Simulation summary

Q: What does r²SCAN+rVV10 give for Ni₂TiHf (R3̄m, #166)?
A: The atomic volume is 14.8 Å3/atom.

Q: What does PET-OMat-S (machine-learned potential) give for V₂MgSe₄ (C2/m, #12)?
A: The atomic volume is 19.5 Å3/atom.

Q: What does GGA-PBEsol give for NbRu3 (P63/mmc)?
A: The atomic volume is 14.3 Å3/atom.

Task: estimate the r²SCAN result for SnAuPd₄As₂ (Immm, #71) (remark: doubtful: it relaxed to a cell whose proportions differ from the given one's by over 8%).
Answer: atomic volume 17.3 Å3/atom

Task: estimate the GGA-PBEsol result for Hf6GaBi2 (P-62m).
Answer: atomic volume 21.4 Å3/atom

Q: What does GGA-PBEsol give for GaPt₂Fe (I4/mmm, #139)?
A: The atomic volume is 13.9 Å3/atom.

Task: estimate the SG4 result for Sb₃TeSe (P2/m, #10).
Answer: atomic volume 28.0 Å3/atom

Task: estimate the SevenNet-l3i5 (machine-learned potential) result for KAgF3 (Pm-3m).
Answer: atomic volume 17.0 Å3/atom
As measured, KAgF3 (Cmmm) has a volume of 16.10 Å³/atom (diffraction).

Task: estimate the SCAN result for PbZr₂Sr₂BaO₉ (P3m1, #156).
Answer: atomic volume 14.8 Å3/atom

Q: What does GGA-PBEsol give for Ge₅Si₄C (R3m, #160)?
A: The atomic volume is 19.3 Å3/atom.

Q: What does GGA-PBEsol give for TiAgAl5 (Cm)?
A: The atomic volume is 16.3 Å3/atom.

Q: What does GGA-PBEsol give for ZnMgSrGe₂ (I4̄m2, #119)?
A: The atomic volume is 21.3 Å3/atom.

Q: What does BEEF-vdW give for HfVTa2Ge2 (I4mm)?
A: The atomic volume is 17.6 Å3/atom.

Task: estimate the r²SCAN result for GaCr₂ (I4/mmm, #139).
Answer: atomic volume 12.2 Å3/atom

Task: estimate the HSE result for arsenic(III) selenide (Pnma, #62).
Answer: atomic volume 26.8 Å3/atom
When As2Se3 (P21/c) is measured, the volume is 25.93 Å³/atom (diffraction).

Q: What does GGA-PBEsol give for Tl5In3Zr2Te8 (P1)?
A: The atomic volume is 31.0 Å3/atom.

Task: estimate the r²SCAN result for W3Si5Ge (C2).
Answer: atomic volume 13.6 Å3/atom

Task: estimate the PBEsol+D3(BJ) result for zinc-blende aluminium phosphide.
Answer: atomic volume 20.0 Å3/atom

Q: What does r²SCAN give for Pd6HfGe4 (P-6m2)?
A: The atomic volume is 15.9 Å3/atom.

Q: What does PET-OMat-S (machine-learned potential) give for AlCu₅AgPt (R3m, #160)?
A: The atomic volume is 13.4 Å3/atom.

Task: estimate the GGA-PBEsol result for AlMnV₄ (P4/mmm, #123).
Answer: atomic volume 12.8 Å3/atom

Task: estimate the r²SCAN result for Al₂ScAg₃O₆ (C2/m, #12).
Answer: atomic volume 11.9 Å3/atom

Q: What does GGA-PBEsol give for AgIn₇ (P6̄m2, #187)?
A: The atomic volume is 24.4 Å3/atom.

Q: What does GGA-PBEsol give for IrTi₂Si₂ (P4/mbm, #127)?
A: The atomic volume is 14.4 Å3/atom.